At the GGA-PBE level, Ti$_{2}$CN (10$\bar{1}$0) in P$\bar{3}$m1 (slab thickness = 7.8 Å) shows a surface energy σ of 2.4 J m-2.

According to AM05, rock-salt MgS (001) (slab thickness = 10.4 Å) has a surface energy σ of 0.5 J m-2.

At the GGA-PBEsol level, LuIn$_{3}$ in Pm$\bar{3}$m shows an a-axis lattice constant of 4.510 Å, a D$_{calc}$ of 9.400 g/cm³, a mean NN distance of 3.189 Å and a shortest interatomic distance of 3.189 Å. As measured, it has a = 4.553 Å (diffraction).

According to LDA, Pb replacing Au in AuCuO in Cmme (1 of 8 replaced) has a lattice parameter c of 4.295 Å and a mean distance between the dopant and its 2 nearest neighbours of 2.391 Å.

According to PBE+D3, a neutral Se antisite on the Sb site (5-fold site) in Sb$_{2}$Se$_{3}$ in Pnma (40-atom cell, Se-rich growth conditions) (remark: doubtful: it includes the strain energy of another functional's geometry) has a defect formation energy of 1.0 eV.

At the GGA-PBEsol level, a Sn atom occupying a Sb lattice site (site 2 of 2) in a sheet of ordered BiSbSe0.5S0.5Te2 (1 in 4) (remark: doubtful: it includes the strain energy of another functional's geometry) shows a substitution energy of 0.0 eV.

According to GGA-PBE, AlN (10$\bar{1}$0) (slab thickness = 13.5 Å) has an ionization potential of 5.6 eV. Experiment gives AlN (P63mc) an ionisation energy of 9.5 eV (air-exposed epitaxial film, unchanged after sputter and anneal, synchrotron ARUPS).

According to vdW-DF, a neutral S-site vacancy (site 2 of 3) in TaMoS$_{3}$Se in P3m1 (24 atoms per supercell, pure elements as reference) (remark: doubtful: it includes the strain energy of another functional's geometry) has a defect formation energy of 2.9 eV.

According to PBE+D3(BJ), a two-dimensional crystal of NiSe in P4/nmm (number of layers: 3) has a cleaving energy of 0.9 J m-2.

According to GGA-PBE, Hg replacing Li in Li$_{4}$SrS$_{2}$Br$_{2}$ in P4/mmm (1 of 16 replaced) (remark: doubtful) has a net spin magnetisation per cell of 0.334 Bohr magnetons and a largest local spin magnetic moment μ$_{spin}$ of 0.072 Bohr magnetons.

According to SevenNet-l3i5 (machine-learned potential), TaVSe8 in P422 has an atomic volume of 23 Å³ per atom.

At the GGA-PBE level, the (11-20) surface of Co2Ni3Cu2 in R3m (5.0 Å film) shows a work function Φ of 4.4 eV.

According to GGA-PBEsol, Mn4Al11 in P-1 has an a-axis lattice constant of 4.985 Å, a b-axis length of 5.002 Å and a lattice parameter c of 8.695 Å. In the lab, Mn4Al11 (P-1) shows a = 5.088, b = 8.844, c = 5.056 Å (single crystal, 295 K, single-crystal XRD, on the paper's own axes).

According to r²SCAN, rock-salt SrTe in Fm$\bar{3}$m has an atomic volume of 38 Å³ per atom.

At the r2SCAN+rVV10 level, cubic perovskite SrNbO3 in Pm-3m shows an atomic volume of 13 Å³ per atom. Experimentally, SrNbO3 (Pnma) has a volume of 13.07 Å³/atom (diffraction).

According to HSE06@PBE, a two-dimensional crystal of Sn$_{3}$S$_{4}$Se$_{2}$ in Cm (1-layer-thick film) has a calculated energy band gap of 1.7 eV.